CsRbAl2As2O7 (space group Imm2, no. 44) | LDA | calculated Eg: 3.59 eV
Ge2Si3 (space group R3m), neutral Si-on-Ge antisite (next to 4 Ge), 40-atom cell, Si-rich | SevenNet-l3i5 (machine-learned potential) | defect formation enthalpy ΔHf: 0.00 eV
InGaAlBSb4 (space group Cm, no. 8), (010)-oriented surface, 6.4 Å thick layer | PBE | nearest-neighbor distance averaged over all atoms: 2.501 Å | slab thickness between the outermost nuclei: 5.094 Å | smallest interatomic separation: 2.249 Å
Sn2TeSe (space group P4/mmm) | r2SCAN (remark: doubtful) | Hill shear modulus: 30.32 GPa | modulus of elasticity (Hill average): 75.39 GPa | ν (Hill average): 0.243 | vL (polycrystal): 3.800 km/s | transverse elastic wave velocity in the polycrystal: 2.214 km/s | Debye temperature derived from elastic moduli: 235.9 K
Al3NPAs (space group P3m1, no. 156), (11-20)-oriented surface, 7.3 Å thick layer | HSEsol | E_vac − E_CBM: 3.72 eV
SrCaPt6O8 (space group Pm-3, no. 200) | r2SCAN | density of states within about 0.4 eV of the Fermi energy: 0.194 states/eV per atom
Ni3Fe (space group I4/mmm, no. 139), (100)-oriented surface, 3.5 Å thick layer | LDA | density of states within about 0.2 eV of the Fermi energy: 1.189 states/eV per atom | spin polarization near the Fermi level: -64.87 % | maximum site-projected spin moment: 2.980 μ_B
Co2NiCu2 (space group Immm), (001) surface, 6.2 Å film | r2SCAN | magnetization M: 0.92 μ_B/atom
CoAg2Cu (space group Ama2, no. 40), (100)-oriented surface, 8.6 Å thick layer | PBEsol | magnetization M: 0.41 μ_B/atom
Ge3H, freestanding sheet | PBEsol | E_vac − E_CBM: 4.03 eV
MgZn2O3 (space group P3m1, no. 156) | PBEsol | volume: 11.8 Å3/atom
wurtzite CdTe (space group P63mc), (10-10) surface, 7.9 Å film | PBEsol | nearest-neighbor distance averaged over all atoms: 2.739 Å | slab thickness between the outermost nuclei: 5.848 Å | smallest interatomic separation: 2.697 Å
PdAs2 (space group Pa-3), Pt substituting for Pd, 1 in 8 | r2SCAN | density of states within about 0.4 eV of the Fermi energy: 0.192 states/eV per atom
WP2 (space group C2/m), (100) surface, 11.2 Å film | PBE | vacuum work function: 4.67 eV
In2Ga3As5 (space group C2) | PBEsol | heat of formation: -0.26 eV per atom
WZ InP, (10-10)-oriented surface, 7.3 Å thick layer | revPBE+D3(BJ) | valence band maximum below the vacuum level: 5.09 eV; vs lab value: InP (F-43m): ionisation energy = 5.7 eV (photoemission threshold)
Mg2La (space group I4_1/amd, no. 141) | PBE | volume: 28.2 Å3/atom; vs lab value: Mg2La (Fd-3m): volume = 28.27 Å³/atom (diffraction)
LiTlGe (space group P6_3mc, no. 186), (10-10)-oriented surface, 3.9 Å thick layer | PBE | vacuum work function: 3.62 eV
SrZrPd2Sb2 (space group R3m, no. 160), Zr_Sb (q = 0) defect (3-fold site), relative to the pure elements, supercell of 24 atoms | PBEsol | defect formation enthalpy ΔHf: 3.99 eV
MnFe3 (space group C2/m, no. 12), (010)-oriented surface, 7.2 Å thick layer | MEAM (force field) | surface formation energy: 2.10 J/m2
Ga5AlP6 (space group Cm, no. 8), Si_Ga defect (site 3 of 3), with 20% silicon | MS2 | calculated maximum gap around the Fermi energy: 1.730 eV | calculated electronic gap between occupied and empty levels: 0.000 eV
WMo (space group P21/m), (001) surface, 10.3 Å film | PBEsol | density of states within about 0.2 eV of the Fermi energy: 0.755 states/eV per atom
D019 MoCo3 (space group P63/mmc), (10-10) surface, 4.4 Å film | RPBE | vacuum work function: 4.11 eV
Sn2SSe3, sheet | TPSS (remark: doubtful) | valence band maximum below the vacuum level: 6.25 eV
Ni (space group Fm-3m, no. 225), (001)-oriented surface, 3.5 Å thick layer | PBEsol | density of states within about 0.2 eV of the Fermi energy: 1.705 states/eV per atom | spin polarization near the Fermi level: -79.11 % | maximum site-projected spin moment: 0.760 μ_B
CoCuAl2 (space group Cmme, no. 67), (110)-oriented surface, 6.4 Å thick layer | EAM (force field) | surface formation energy: 1.33 J/m2
AgInSe2 (space group P4/nmm), (100) surface, 5.9 Å film | r2SCAN | density of states within about 0.2 eV of the Fermi energy: 0.556 states/eV per atom
wurtzite GaAs (space group P6_3mc, no. 186), (10-10)-oriented surface, 10.3 Å thick layer | RPBE+D3 | calculated Eg: 1.16 eV; vs lab value: GaAs (phase not stated): band gap = 1.43 eV (low-temperature grown)
GaAlAsSb (space group R3m, no. 160) | PBE+D3(BJ) | hole eff. mass (directional harmonic avg.): 0.116 mₑ
Hf5CN4 (space group R-3m, no. 166), O_N defect (site 1 of 2), with 25% oxygen | PBE | density of states within about 0.4 eV of the Fermi energy: 0.312 states/eV per atom
Mo2SSeTe2 (space group P3m1, no. 156), Ta_Mo defect (next to 3 S and 3 Te), 1 out of 8 | LDA (remark: doubtful: it includes the strain energy of another functional's geometry) | ΔE_sub: -0.60 eV
ordered Sc0.5Al0.5N (space group R-3m, no. 166), V_Al (q = 0) defect, relative to the pure elements, supercell of 28 atoms | MACE-MPA-0 (machine-learned potential) | defect formation enthalpy ΔHf: 6.10 eV